Calculated properties

[WC] ferroelectric lithium niobate, Te dopant on a Nb site, Te doping level: 25% (remark: doubtful): total magnetic moment per cell = 0.104 Bohr magnetons, largest local spin magnetic moment μ_spin = 0.017 Bohr magnetons
[r2SCAN+rVV10] TlCr5S8 (C2/m), neutral S vacancy (site 1 of 4), 28-atom cell, from the pure elements (remark: not the ground state; doubtful: it includes the strain energy of another functional's geometry): ΔEf = 3.48 eV
[HISS] LaAgSeTe (R-3m), (11-20) surface, 4.7 Å thick (remark: doubtful: it includes the strain energy of another functional's geometry): surface energy = 0.37 J/m2
[GGA-PBEsol] TaW3N4 (P-6m2): formation enthalpy = -0.53 eV/atom
[r2SCAN+SOC] NbPt3 (I4/mmm), neutral missing Nb atom, 36-atom host supercell, Pt-rich regime (remark: doubtful: it includes the strain energy of another functional's geometry): ΔEf = 0.69 eV
[HSE03] Pd2MnTe4 (I41/amd), Sb dopant on a Te site, 1/16 substitution: electronic density of states near the Fermi level (within about 0.4 eV) = 0.513 states/eV per atom, spin polarization ratio near the Fermi energy = -15.98 %, total magnetic moment per cell = 15.75 Bohr magnetons, largest local spin magnetic moment μ_spin = 4.489 Bohr magnetons
[r²SCAN] BaYAg2 (P4/mmm), (110) surface, 8.0 Å thick: average distance from each atom to its closest neighbor = 3.117 angstrom, vertical distance between the film's topmost and bottommost nuclei = 6.353 angstrom, shortest interatomic distance d_min = 2.948 angstrom
[HSE] α-PbO2-type germanium dioxide, B dopant on a Ge site, 1/8 substitution: theoretical widest gap in the density of states around EF = 1.937 eV, theoretical energy gap between occupied and unoccupied states = 1.857 eV, total magnetic moment per cell = 1 Bohr magnetons, largest local spin magnetic moment μ_spin = 0.628 Bohr magnetons; vs measured: undoped GeO2 (rutile, P42/mnm): band gap = 4.6 eV (single crystal, spectroscopic ellipsometry)
[PET-OMat-S (machine-learned potential)] Au7Cu2 (P-31m), Pd substituting for Au (next to 6 Au and 6 Cu), 1 in 21: substitution energy E_sub = -0.31 eV
[HSE06+D3(BJ)] BaBi2F12 (P-1), neutral F vacancy (site 3 of 6), 30-atom cell, from the pure elements (remark: doubtful: it includes the strain energy of another functional's geometry): ΔEf = 2.01 eV
[HSE] Sr2CaIr (Pnma), (010) surface, 9.7 Å film (remark: doubtful: it includes the strain energy of another functional's geometry): surface energy = 0.38 J/m2
[TASK] Ga7Te10 (R32), Zr dopant on a Ga site (site 1 of 3), 1/14 substitution: total magnetic moment per cell = 1 Bohr magnetons, largest local spin magnetic moment μ_spin = 0.637 Bohr magnetons